- Ni<sub>3</sub>Ag<sub>2</sub>Al intermetallic (C2/m, #12): PET-OMat-S (machine-learned potential) (remark: doubtful; without LO-TO splitting) ω<sub>max</sub>(Γ) 265 cm⁻¹
- RuRh<sub>2</sub>Al<sub>3</sub> intermetallic (P4/mmm, #123): MACE-MPA-0 (machine-learned potential) (remark: without LO-TO splitting) ω<sub>max</sub>(Γ) 352 cm⁻¹
- Y<sub>2</sub>Pt<sub>3</sub>PdZn<sub>2</sub> intermetallic (P3m1, #156): DFT-PBEsol (remark: without LO-TO splitting) ω<sub>max</sub>(Γ) 199 cm⁻¹
- Bi<sub>6</sub>In<sub>3</sub>SbAs<sub>2</sub> (C2/m, #12): PET-MAD-S 1.6 (machine-learned potential) (remark: without LO-TO splitting) ω<sub>max</sub>(Γ) 128 cm⁻¹
- Hg<sub>6</sub>S<sub>3</sub>Se<sub>2</sub>Te (R3m, #160): MACE-MPA-0 (machine-learned potential) (remark: without LO-TO splitting) ω<sub>max</sub>(Γ) 244 cm⁻¹
- C<sub>10</sub>H<sub>14</sub>O<sub>4</sub>Pt (P-1, #2): PET-OMat-S+D3(BJ) (machine-learned potential) (remark: without LO-TO splitting) ω<sub>max</sub>(Γ) 3109 cm⁻¹
- Mg<sub>5</sub>Se<sub>4</sub>Te (I4/mmm, #139): MACE-MPA-0 (machine-learned potential) (remark: without LO-TO splitting) ω<sub>max</sub>(Γ) 286 cm⁻¹
- Ti<sub>2</sub>WMoC<sub>4</sub> (titanium tungsten molybdenum carbide) (C2/m, #12): PET-OMat-S (machine-learned potential) (remark: without LO-TO splitting) ω<sub>max</sub>(Γ) 694 cm⁻¹
- GeH<sub>3</sub>Cl (Cmc2<sub>1</sub>, #36): HSE06+D3 (remark: without LO-TO splitting) ω<sub>max</sub>(Γ) 2218 cm⁻¹
- C52H46O4 (P-1), at 4 GPa: rVV10 (remark: without LO-TO splitting) ω<sub>max</sub>(Γ) 3223 cm⁻¹
- BeCdGe2As4 (I-4): MACE-MPA-0 (machine-learned potential) (remark: without LO-TO splitting) ω<sub>max</sub>(Γ) 450 cm⁻¹
- Mo3CAs (Cmcm): PET-OMAD-S (machine-learned potential) (remark: without LO-TO splitting) ω<sub>max</sub>(Γ) 798 cm⁻¹
- C<sub>2</sub>H<sub>3</sub>N (P2<sub>1</sub>/c, #14), under 1.5 GPa: PET-OMAD-S+D3(BJ) (machine-learned potential) (remark: without LO-TO splitting) ω<sub>max</sub>(Γ) 3023 cm⁻¹; vs expt.: C2H3N (P21/c) at ambient pressure: highest zone-centre phonon 3000 cm⁻¹ (81 K, infrared transmission)
- C<sub>10</sub>H<sub>6</sub>Tl<sub>2</sub>F<sub>4</sub>N<sub>4</sub> (C2/m, #12), under 1 GPa: r2SCAN+D3(BJ) (remark: without LO-TO splitting) ω<sub>max</sub>(Γ) 3303 cm⁻¹
- CdCu<sub>2</sub>SiSe<sub>3</sub>Te (Cm, #8): MACE-MPA-0 (machine-learned potential) (remark: without LO-TO splitting) ω<sub>max</sub>(Γ) 355 cm⁻¹
- Cs<sub>2</sub>AgAuS<sub>2</sub> (cesium silver gold sulfide) (P-6m2, #187): vdW-DF3-opt1 (remark: without LO-TO splitting) ω<sub>max</sub>(Γ) 211 cm⁻¹